Computed values

When Al5C3N (space group P63/mmc) is calculated with r2SCAN, the high-frequency dielectric constant ε∞ is 6.51, the ionic dielectric constant ε_ion is 10.9, the refraction index is 2.55, the double refraction is 0.139, the sub-bandgap reflectance is 0.191 and the electronic dipole polarizability is 15.4 Å³ per formula unit. We ran r2SCAN on Sc₂(CN₂)₃ (space group C2/m, No. 12) and found that its high-frequency dielectric constant ε∞ is 5.28, its ionic dielectric constant ε_ion is 9.35, its refraction index is 2.30, its double refraction is 0.896, its sub-bandgap reflectance is 0.155 and its electronic dipole polarizability is 16.9 Å³ per formula unit. We ran r2SCAN on alpha-SnF₂ (space group C2/c, No. 15) and found that its high-frequency dielectric constant ε∞ is 3.46, its ionic dielectric constant ε_ion is 19.5, its refraction index is 1.86, its double refraction is 0.091, its sub-bandgap reflectance is 0.090 and its electronic dipole polarizability is 5.67 Å³ per formula unit. We ran HSE06 on CaAg₂SiSe₄ (space group I222, No. 23) and found that its high-frequency dielectric constant ε∞ is 6.64, its refraction index is 2.58, its double refraction is 0.288, its sub-bandgap reflectance is 0.194 and its electronic dipole polarizability is 29.7 Å³ per formula unit. We ran r2SCAN on Cu2InBSe4 (space group I-4) and found that its high-frequency dielectric constant ε∞ is 9.33, its ionic dielectric constant ε_ion is 2.46, its refraction index is 3.05, its double refraction is 0.020, its sub-bandgap reflectance is 0.257 and its electronic dipole polarizability is 28.9 Å³ per formula unit. We ran r2SCAN on Ba₄Ta₂WO₁₂ (space group R3m, No. 160) and found that its high-frequency dielectric constant ε∞ is 4.44, its ionic dielectric constant ε_ion is 49.3, its refraction index is 2.11, its double refraction is 0.111, its sub-bandgap reflectance is 0.127 and its electronic dipole polarizability is 34.6 Å³ per formula unit. We ran r2SCAN+rVV10 and PBEsol+U on MnN2S2 (space group P-1) and found that its high-frequency dielectric constant ε∞ is 9.39, its ionic dielectric constant ε_ion is 3.31, its refraction index is 3.07, its double refraction is 1.784, its sub-bandgap reflectance is 0.258 and its electronic dipole polarizability is 16.3 Å³ per formula unit. When Sr5B4TeO14 (space group P4/mnc) is calculated with HSE06, the high-frequency dielectric constant ε∞ is 2.98, the refraction index is 1.73, the double refraction is 0.032, the sub-bandgap reflectance is 0.071 and the electronic dipole polarizability is 28.7 Å³ per formula unit. We ran r2SCAN+U and HSE06 on Ba₃Fe₂RhO₉ (space group P3̄m1, No. 164) and found that its high-frequency dielectric constant ε∞ is 7.59, its ionic dielectric constant ε_ion is 42.4, its refraction index is 2.75, its double refraction is 0.094, its sub-bandgap reflectance is 0.218 and its electronic dipole polarizability is 32.1 Å³ per formula unit. We ran HSE06 on CaYAgTe₂Se (space group Cmcm, No. 63) and found that its high-frequency dielectric constant ε∞ is 8.02, its refraction index is 2.83, its double refraction is 0.084, its sub-bandgap reflectance is 0.229 and its electronic dipole polarizability is 27.3 Å³ per formula unit. We ran r2SCAN on Sr₃Al₂O₆ (space group I4/mmm, No. 139) and found that its high-frequency dielectric constant ε∞ is 3.41, its ionic dielectric constant ε_ion is 8.86, its refraction index is 1.85, its double refraction is 0.014, its sub-bandgap reflectance is 0.088 and its electronic dipole polarizability is 15.1 Å³ per formula unit. Experiment gives Sr3Al2O6 (Pa-3) a refractive index of 1.728 (powder, at 589 nm, grain immersion). We ran PBEsol+U on Pd₂OF₃ (space group Pm, No. 6) and found that its high-frequency dielectric constant ε∞ is 9.63, its ionic dielectric constant ε_ion is 2.96, its refraction index is 3.10, its double refraction is 0.428, its sub-bandgap reflectance is 0.263 and its electronic dipole polarizability is 13.6 Å³ per formula unit. When K₄P₂O₇ (space group P6₃/mmc, No. 194) is calculated with r2SCAN (remark: has imaginary modes), the high-frequency dielectric constant ε∞ is 2.21, the refraction index is 1.49, the double refraction is 0.015, the sub-bandgap reflectance is 0.038, the electronic dipole polarizability is 15.5 Å³ per formula unit and the highest polar longitudinal optical phonon frequency is 1179 cm⁻¹. Measurements on K4P2O7 (phase not stated) find a refractive index of 1.502 (at 589 nm, along c). When BaNb₂Xe₅F₂₂ (space group Fmmm, No. 69) is calculated with r2SCAN, the high-frequency dielectric constant ε∞ is 2.33, the ionic dielectric constant ε_ion is 4.08, the refraction index is 1.53, the double refraction is 0.115, the sub-bandgap reflectance is 0.044 and the electronic dipole polarizability is 42.7 Å³ per formula unit. We ran HSE06 on SrYAgSe₃ (space group Cmcm, No. 63) and found that its high-frequency dielectric constant ε∞ is 6.39, its refraction index is 2.53, its double refraction is 0.111, its sub-bandgap reflectance is 0.187 and its electronic dipole polarizability is 23.3 Å³ per formula unit. When Ni₃TeO₆ (space group R3, No. 146) is calculated with HSE06, the high-frequency dielectric constant ε∞ is 4.34, the refraction index is 2.08, the double refraction is 0.001, the sub-bandgap reflectance is 0.124 and the electronic dipole polarizability is 13.1 Å³ per formula unit. When Ge₂SeS (space group R3m, No. 160) is calculated with r2SCAN and r2SCAN+rVV10, the high-frequency dielectric constant ε∞ is 8.35, the ionic dielectric constant ε_ion is 3.10, the refraction index is 2.89, the double refraction is 0.372, the sub-bandgap reflectance is 0.236 and the electronic dipole polarizability is 16.9 Å³ per formula unit. We ran r2SCAN on Zn₃(AsO₄)₂ (space group P2₁/c, No. 14) and found that its high-frequency dielectric constant ε∞ is 3.17, its ionic dielectric constant ε_ion is 6.88, its refraction index is 1.78, its double refraction is 0.061, its sub-bandgap reflectance is 0.079 and its electronic dipole polarizability is 17.2 Å³ per formula unit. When Ba₅As₂O₂ (space group Ima2, No. 46) is calculated with r2SCAN and r2SCAN+rVV10, the high-frequency dielectric constant ε∞ is 6.56, the ionic dielectric constant ε_ion is 15.7, the refraction index is 2.56, the double refraction is 0.067, the sub-bandgap reflectance is 0.192 and the electronic dipole polarizability is 44.3 Å³ per formula unit. We ran HSE06 on K₂Na(NH₂)₃ (space group P4₂/m, No. 84) and found that its high-frequency dielectric constant ε∞ is 2.37, its refraction index is 1.54, its double refraction is 0.013, its sub-bandgap reflectance is 0.045 and its electronic dipole polarizability is 11.3 Å³ per formula unit. We ran HSE06 on BaMg2(BO3)2 (space group P-1) and found that its high-frequency dielectric constant ε∞ is 2.53, its refraction index is 1.59, its double refraction is 0.070, its sub-bandgap reflectance is 0.052 and its electronic dipole polarizability is 12.2 Å³ per formula unit. We ran HSE06 on β-SeO₂ (space group Pmc2₁, No. 26) and found that its high-frequency dielectric constant ε∞ is 3.78, its refraction index is 1.94, its double refraction is 0.297, its sub-bandgap reflectance is 0.103 and its electronic dipole polarizability is 4.80 Å³ per formula unit. In experiments on SeO2 (P42/mbc), the refractive index is 1.76 (at 589 nm) and the size of the birefringence is 0.03 (at 589 nm). When K2Be2Si6O15 (space group Cmc21) is calculated with HSE06, the high-frequency dielectric constant ε∞ is 2.30, the refraction index is 1.52, the double refraction is 0.006, the sub-bandgap reflectance is 0.042 and the electronic dipole polarizability is 23.9 Å³ per formula unit. We ran HSE06 on gamma-Ag₃SI and found that its high-frequency dielectric constant ε∞ is 6.73, its refraction index is 2.59, its double refraction is 0.003, its sub-bandgap reflectance is 0.197 and its electronic dipole polarizability is 18.5 Å³ per formula unit.